Calculated properties

At the r2SCAN, of the electrons alone, at long wavelengths level, LaOBr (P4/nmm) shows a real part of the refractive index of 2.073 and a Δn of 0.076. Experimentally, LaOBr (tetragonal, P4/nmm) has a refractive index of 2 (Tb- or Tm-doped phosphor).
At the r2SCAN+rVV10 level, LuPdZn (Pnma) shows a net magnetic moment μ of 0.00 μ_B/atom.
At the r2SCAN level, AuPdLi<sub>2</sub> (I4/mmm) shows an atomic volume of 14.1 Å³ per atom.
At the r2SCAN level, Sn<sub>7</sub>Sc<sub>2</sub> (Pmmn) shows a frequency of the lowest Γ-point optical mode of 17 cm^-1 and a maximum zone-center phonon frequency without the nonanalytic correction of 213 cm^-1.
According to HSE06, Pd<sub>2</sub>BiLiO<sub>4</sub> (P4/nmm) has a computed E<sub>g</sub>^dir of 2.19 eV.
At the r2SCAN+rVV10 level, YSiTe3 (R-3) shows a net magnetic moment μ of 0.00 μ_B/atom.
According to a learned potential, at 300 K with vibrations, on a structure that the potential relaxed and DFT didn't, Fe<sub>2</sub>LuB<sub>6</sub> (Immm) has a finite-temperature volume V at room temperature (MLIP, vibrations included) of 8.72 Å³ per atom.
According to r2SCAN, Li<sub>2</sub>PoO<sub>3</sub> (C2/m) has a density ρ of 6.38 g cm⁻³, an energy above the convex hull of competing phases of 137 meV per atom and an E<sub>coh</sub> of 3.79 eV per atom.
At the PBE level, AlAgRe (P4/nmm) shows an atomic volume of 15.7 Å³ per atom.
According to HSE06, ScAgS<sub>2</sub> (P-3m1) has a computed E<sub>g</sub>^dir of 2.27 eV.
According to r2SCAN, rhombohedral TaBiBa<sub>2</sub>O<sub>6</sub> (element: O) has an average screening contribution to the O 1s shift of 1.17 eV.
According to r2SCAN, Al<sub>2</sub>Be<sub>2</sub>Cu<sub>2</sub>Co<sub>3</sub> (I4/mmm) has an atomic volume of 10.3 Å³ per atom.
According to r2SCAN+rVV10, Cs2O (P-3m1) has an atomic volume of 32.4 Å³ per atom. Experimentally, Cs2O (R-3m) has a volume of 33.10 Å³/atom (diffraction).
At the PBE level, Sn<sub>4</sub>HgSe<sub>4</sub> (I-42m) shows an atomic volume of 34.8 Å³ per atom.
At the r2SCAN+rVV10 level, BaCa2Cl6 (P-31m) shows a maximum zone-center phonon frequency without the nonanalytic correction of 254 cm^-1, a dominant Raman peak position (120–400 cm⁻¹ window) of 254 cm^-1, a Raman scattering efficiency of the strongest peak in the 120–400 cm⁻¹ range of 20.7 10⁻⁹ per cm and steradian, a combined scattering efficiency of all Raman peaks from 120 to 400 cm⁻¹ (longitudinal optical phonons omitted) of 59.3 10⁻⁹ per cm and steradian and an area of the most intense Raman band in the 120–400 cm⁻¹ range as a percentage of the full-spectrum area of 25 %.
According to r2SCAN+rVV10, Na5(CN2)2(N3) (I4/mmm) has a heat of formation of -0.49 eV per atom.
At the r2SCAN+rVV10 level, Tl2ZrF6 (P-3m1) shows a net magnetic moment μ of 0.00 μ_B/atom.
At the a fit to the RPA's screening (on r2SCAN's bands) level, AgNa<sub>3</sub>S<sub>2</sub> (Ibam) shows an inverse screening length of 1.14 Å⁻¹.
According to r2SCAN+rVV10, alpha-TeI (P-1) has a net magnetic moment μ of 0.00 μ_B/atom.
According to r2SCAN, Ti<sub>2</sub>H<sub>3</sub> (P4<sub>2</sub>/mcm) has a heat of formation of -0.49 eV per atom. In experiments on TiH1.5 (alloy, Fm-3m), the formation enthalpy is -98.39 kJ/mol, or -0.4079 eV/atom (reaction calorimetry with H2 gas at 323 K).
At the r2SCAN level, PdPt3S4 (Cmmm) shows an atomic volume of 18.7 Å³ per atom.
At the HSE06 level, Cd<sub>3</sub>KCsO<sub>4</sub> (Cm) shows a computed energy band gap of 1.92 eV.
According to r2SCAN, OsRu<sub>2</sub>YB<sub>2</sub> (Cmmm) has a heat of formation of -0.47 eV per atom.
According to r2SCAN, of the electrons alone, at long wavelengths, KAsF<sub>6</sub> (R-3) has a Δn of 0.012 and a real part of the refractive index of 1.419.
According to r2SCAN+rVV10, PrPtAs (P63/mmc) has a density ρ of 10.46 g cm⁻³, an energy above the convex hull of competing phases of -73 meV per atom and a density of states at the Fermi level of 0.28 per eV per atom.
At the r2SCAN level, Cu<sub>3</sub>K<sub>3</sub>P<sub>2</sub> (R-3m) (temperature: 600, doping: 19) shows a transport effective mass at an electron density of 10¹⁹ cm⁻³ and 600 K of 0.47 m_0, a complexity factor at 600 K under 10¹⁹ cm⁻³ electron doping of 5.0, a (S²σ)_max for electron doping along the highest-PF axis (CRTA, τ = 10 fs, T = 600 K) of 53.4 μW/(cm K²), a hole inertial (conductivity) effective mass at 600 K for p = 10¹⁹ cm⁻³ of 1.62 m_0, a p-type complexity factor N<sub>v</sub>*K* at 600 K and p = 10¹⁹ cm⁻³ of 2.2 and a p-type PF_max (best axis, 600 K, τ = 10 fs) of 34.9 μW/(cm K²).
At the r2SCAN level, CdBa (Pm-3m) shows a density ρ of 5.45 g cm⁻³, an energy above the convex hull of competing phases of -27 meV per atom, an E<sub>coh</sub> of 1.90 eV per atom and a density of states at the Fermi level of 0.71 per eV per atom.
At the PBEsol, harmonic level, Pd<sub>7</sub>Ca<sub>4</sub>Ge<sub>6</sub> (Im-3m) (element: Pd) shows a one-dimensional root mean square displacement of palladium atoms at 298 K (PBEsol) of 0.085 Å.
According to r2SCAN, ZrCdO<sub>3</sub> (R3c) has a modulus of elasticity in shear of 71 GPa and an elastic modulus of 189 GPa.
At the r2SCAN level, Sr<sub>3</sub>RhC<sub>3</sub>N<sub>3</sub> (P6<sub>3</sub>/m) (temperature: 300) shows a phonon thermal conductivity κ<sub>ph</sub> in the direction where it is highest, from the Boltzmann equation with r2SCAN at room temperature of 2.39 W/mK, a minimum over directions of the lattice thermal conductivity κ<sub>l</sub> at room temperature from r2SCAN Boltzmann transport of 1.40 W/mK, a highest-to-lowest directional ratio of lattice thermal conductivity κ<sub>l</sub> at room temperature obtained by solving the BTE with r2SCAN force constants of 1.71, a lattice contribution to the thermal conductivity at room temperature (directional average, single isotope per element, r2SCAN + BTE) of 1.73 W/mK, a mean relative phonon linewidth at room temperature (r2SCAN) of 4.8 % and a proportion of the phonon thermal conductivity due to interband tunnelling at room temperature in r2SCAN of 14 %.
At the r2SCAN+rVV10 level, LiSbS<sub>2</sub> (C2/c) shows a m<sub>h</sub>* along the heaviest direction of 0.61 m_0, a separation ΔE between the top valence band and the next lower band at the hole band edge of 1.07 eV, a smallest splitting between the lowest and next conduction bands near the conduction band minimum of 0.00 eV, a minimum splitting between the top two valence bands near the VBM of 0.99 eV and a max(m<sub>e</sub>*, m<sub>h</sub>*) over all directions of 1.95 m_0.
At the r2SCAN+rVV10 level, WOI3 (Immm) shows a net magnetic moment μ of 0.00 μ_B/atom.